Calculated properties

[GFN1-xTB (tight binding)] bcc columbium, +1.6% equibiaxial strain in (110): volume = 19.4 A^3/atom; vs measured: unstrained Nb (Im-3m): volume 17.98 Å³/atom (diffraction)
[r2SCAN meta-GGA] tetragonal Ga2CuNaTe4 (space group I-42m, No. 121) (remark: doubtful: the gap is so narrow that the bands may be inverted): directionally averaged hole effective mass (harmonic mean) = 0.177 m_0
[DFT (PBEsol)] monoclinic Pb4K4As2SbP (space group Cm, No. 8): formation enthalpy = -0.29 eV/atom
[DFT (PBEsol)] tetragonal Al8Ga4PtCuY2 (space group I4/mmm, No. 139): formation enthalpy = -0.50 eV/atom